Computed values

* CaSnSe2 (P4/mmm): DFT (LDA) mean atomic volume 25.3 Å³ per atom
* B19 WIr (Pmma), +0.8% biaxial strain in the (001) plane: DFT (LDA) mean atomic volume 14.8 Å³ per atom [lab value: unstrained WIr (Pmma): volume 14.78 Å³/atom (diffraction)]